Calculated properties

1. BaMg₃Rh₂ in P6/mmm, No. 191: HSE06 (remark: without LO-TO splitting) top zone-centre optical mode 332 cm^-1
2. SrAs2 in P21/m: r2SCAN (remark: without LO-TO splitting) top zone-centre optical mode 249 cm^-1
3. CoCu₂Pd₂ in P3m1, No. 156, pressure: 16 GPa: PBEsol (remark: without LO-TO splitting) top zone-centre optical mode 308 cm^-1
4. Ba₂C₄CaCdO₁₂ in Pm, No. 6: SevenNet-l3i5+D3(BJ) (machine-learned potential) (remark: without LO-TO splitting) top zone-centre optical mode 1503 cm^-1
5. Fr₂I₆InLa in Fm3̄m, No. 225: PET-MAD-S 1.6 (machine-learned potential) (remark: without LO-TO splitting) top zone-centre optical mode 128 cm^-1
6. GeNi₃ in P6₃/mmc, No. 194, +2.4% uniaxial deformation along [11̄00]: PBEsol (remark: without LO-TO splitting) top zone-centre optical mode 307 cm^-1
7. Cl₄InNa in I4̄, No. 82: HSE06 (remark: doubtful: it relaxed to a cell whose proportions differ from the given one's by over 8%; without LO-TO splitting) top zone-centre optical mode 324 cm^-1
8. InSe in Pnnm, No. 58: PET-OMAD-S (machine-learned potential) (remark: without LO-TO splitting) top zone-centre optical mode 220 cm^-1 [expt.: InSe (γ (3R), R3m): highest zone-centre phonon 225 cm⁻¹ (single crystal, A1 nonpolar mode, Raman scattering)]
9. CuIrZr₄ in Cmmm, No. 65: PBEsol (remark: without LO-TO splitting) top zone-centre optical mode 230 cm^-1
10. BiS₂Ti in P6̄m2, No. 187, [112̄0]–[0001] shear strain: +5.4%: PBEsol (remark: without LO-TO splitting) top zone-centre optical mode 410 cm^-1
11. 8H-CSi in P6₃mc, No. 186, pressure: 5 GPa: PBEsol (remark: without LO-TO splitting) top zone-centre optical mode 963 cm^-1 [expt.: CSi (3-layer polytype, F-43m) at ambient pressure: highest zone-centre phonon 795 cm⁻¹ (Raman)]
12. PdTi₅ in Cmmm, No. 65: PET-OMAD-S (machine-learned potential) (remark: without LO-TO splitting) top zone-centre optical mode 270 cm^-1